Calculated properties

[PBEsol+SOC] CsCl-type DyAl: net magnetic moment = 2.3 μB/atom
[HSE06] (0001) neptunium(III) chloride surface (#176), film 8.4 angstroms in thickness: net magnetic moment = 1.0 μB/atom
[HSE06+D3(BJ)] HfZrVSe6 (#146) (remark: doubtful: the cells may be in different spin or electronic states, so their differences needn't come from the stated change): net magnetic moment = 0.1 μB/atom
[r2SCAN] MnIr4 (I4/m), (110) surface, 4.2 Å film (remark: not the ground state): net magnetic moment = 0.8 μB/atom
[r²SCAN+rVV10] chromium(III) oxide chloride (#59), 2D form, 1 monolayer: net magnetic moment = 1.0 μB/atom
[HSE12s] (100) FeCoGa surface (#107), film 7.1 angstroms in thickness: net magnetic moment = 1.7 μB/atom
[HSE06] (101) Hf5NbFe4 surface (#123), film 9.2 angstroms in thickness (remark: doubtful): net magnetic moment = 0.5 μB/atom
[BLYP] MnFe2Ni3 (Amm2), (110) surface, 4.9 Å film: net magnetic moment = 1.8 μB/atom
[HSE06] CoNi2Al2 (R-3m), (10-11) surface, 9.1 Å film: net magnetic moment = 0.5 μB/atom
[r2SCAN] (110) TiTa4Mn5 surface (#123), film 8.5 angstroms in thickness (remark: doubtful): net magnetic moment = 0.5 μB/atom
[HSE12s] (110) CoPtNi2Al2 surface (#99), film 8.0 angstroms in thickness (remark: doubtful: the cells may be in different spin or electronic states, so their differences needn't come from the stated change): net magnetic moment = 0.5 μB/atom
[rev-vdW-DF2] FeCo2Ga (Fm-3m): net magnetic moment = 1.2 μB/atom; vs experiment: saturation moment per atom = 1.292 μB